| Compound | Space group | System | Functional | Result | observed |
|---|---|---|---|---|---|
| yttrium nickel borocarbide (YNi$_2$B$_2$C) | I4/mmm | ε$_{biax}$ = -2% in the (001) plane | GGA-PBEsol | phonon-limited resistivity at 300 K 32.0 μΩ cm | unstrained YNi2B2C (I4/mmm): resistivity 50 μΩ cm (polycrystal, 300 K, four-probe) |
| wurtzite ZnS | P63mc | - | GGA-PBEsol | elastic constant C13 47.04 GPa; elastic constant C33 150.8 GPa; elastic constant C44 28.32 GPa; Poisson's ratio (Hill average) 0.313; longitudinal speed of sound in a polycrystal 5.431 km/s; transverse speed of sound in a polycrystal 2.833 km/s | C13 50.9 GPa, C33 140 GPa (single crystal, ultrasonic), C44 28.6 GPa, Poisson's ratio 0.31 (single crystal); ZnS (sphalerite, F-43m): longitudinal speed of sound 5.31 km/s, transverse speed of sound 2.56 km/s (mean value for mineral) |